DFT results

We ran r2SCAN meta-GGA on Sr2CuO2Br (R-3m) and found that its density ρ is 4.36 g/cc, its E_compound − E_competing phases is -5 meV per atom and its crystal binding energy relative to isolated atoms is 4.70 eV/atom.
When hexagonal Sn₃In₂Ir₆B₂ (P-62m, no. 189) is calculated with DFT-LDA, the magnetic moment is 0.0 μB/atom.
When La2O2Se (I4/mmm) is calculated with r2SCAN meta-GGA, the cell volume per atom is 21 A^3/atom. Experimentally, La2O2Se (P-3m1) has a volume of 20.44 Å³/atom (diffraction).
We ran r2SCAN meta-GGA on orthorhombic V₃SiN (Cmcm, no. 63) and found that its density ρ is 5.76 g/cc, its E_compound − E_competing phases is 31 meV per atom, its crystal binding energy relative to isolated atoms is 5.60 eV/atom and its Fermi-level density of states is 0.54 per eV per atom.
We ran r2SCAN+rVV10 on SrPd3H (Pm-3m) and found that its formation enthalpy is -0.4 eV/atom.
We ran r2SCAN meta-GGA on SrHfO3 (Pnma) and found that its formation enthalpy is -3.7 eV/atom. In the lab, it shows a formation enthalpy of -426.26 kcal/mol (298 K).
We ran r2SCAN meta-GGA on LiCuO2 (C2/m) and found that its density ρ is 4.58 g/cc, its E_compound − E_competing phases is 26 meV per atom and its crystal binding energy relative to isolated atoms is 4.04 eV/atom.
We ran RPBE on the (021) surface of ZrGeSi (Cmcm) and found that its RPBE-calculated hydrogen adsorption energy ΔE_H* is 0.02 eV, its RPBE-calculated nitrogen adsorption energy ΔE_N* is -0.55 eV and its RPBE adsorption energy of H relative to that of N is 0.57 eV.
We ran G0W0 with spin-orbit coupling on KIO3 (R3c) and found that its calculated Eg is 5.1 eV. Experimentally, KIO3 (P1) has an optical gap of 4.02 eV (single crystal, 298 K, optical absorption edge).
We ran r2SCAN meta-GGA on monoclinic RhB₃S₃ (Cm, no. 8) and found that its density ρ is 4.52 g/cc, its E_compound − E_competing phases is 145 meV per atom and its crystal binding energy relative to isolated atoms is 5.04 eV/atom.
We ran DFT-LDA on half-Heusler CuMgSb (F-43m, no. 216) and found that its TD-DFT reflectivity R at λ = 58.4 nm is 1.8 %, its TD-DFT reflectivity R at λ = 30.4 nm is 0.10 %, its TDDFT absorption depth at 58.4 nm is 38.7 nm and its TDDFT absorption depth at 30.4 nm is 39.4 nm.
When orthorhombic magnesium fluoride (Pnma, no. 62) is calculated with r2SCAN meta-GGA, the formation enthalpy is -3.8 eV/atom. In the lab, MgF2 (rutile, P42/mnm) shows a formation enthalpy of -1124 kJ/mol, or -3.883 eV/atom.
We ran Quantum ESPRESSO (PBE, equivalent core) on the HO-Si-CH₂-Si-Cl dimer configuration and found that its Si 2p XPS shift of the right-hand atom is 0.89 eV.
We ran HSE06 hybrid DFT on monoclinic Re₃Rb₂Se₆ (C2/c, no. 15) and found that its calculated smallest direct band-gap energy Eg,dir is 1.90 eV.
We ran r2SCAN meta-GGA on hexagonal Be₃TmN₃ (P6₃/mmc, no. 194) and found that its formation enthalpy is -1.3 eV/atom.
We ran learned potential, on a structure that it relaxed and DFT didn't on the (110) surface of Heusler ScCu2In (Fm-3m) and found that its MLIP adsorption energy E_ads of H at the MLIP-relaxed geometry is -0.74 eV, its MLIP adsorption energy of CH₃ (MLIP-relaxed structure) is 0.23 eV and its adsorption energy difference E_ads(H) − E_ads(CH₃) from MLIP relaxations is -0.97 eV.
When rhombohedral Ta₅B₁₂ (R-3m, no. 166) (spin-paired calculation) is calculated with r2SCAN meta-GGA, the density ρ is 10.78 g/cc, the crystal binding energy relative to isolated atoms is 7.42 eV/atom and the Fermi-level density of states is 0.121 per eV per atom.
We ran r2SCAN meta-GGA on trigonal V₂HfScSi₂ (10-12) (P-3m1, no. 164) and found that its γ_surf is 1.6 J/m^2.
We ran r2SCAN meta-GGA on trigonal Al₄NiCaSi₂ (P-3m1, no. 164) and found that its cell volume per atom is 19 A^3/atom.
We ran DFT (PBE) on orthorhombic CdPtBa (Pnma, no. 62) and found that its cell volume per atom is 27 A^3/atom.
When HfO2: monoclinic HfO2 with 2 O added, in charge state −2, structure 9e8988 is calculated with our DFT code (PBEsol), the energy difference ΔE with respect to the starting configuration is -0.16 eV.
We ran r2SCAN meta-GGA on monoclinic IrSi₂ (C2/m, no. 12) and found that its density ρ is 9.31 g/cc, its crystal binding energy relative to isolated atoms is 6.03 eV/atom and its Fermi-level density of states is 0.138 per eV per atom.
We ran r2SCAN meta-GGA on monoclinic RhScRa₃O₆ (C2/m, no. 12) and found that its E_compound − E_competing phases is -34 meV per atom.
We ran HSE06 hybrid DFT on rock-salt EuS (Fm-3m) and found that its calculated smallest direct band-gap energy Eg,dir is 1.00 eV and its density ρ is 5.73 g/cc. Measurements on it find a density of 5.7 g/cm³ (cubic).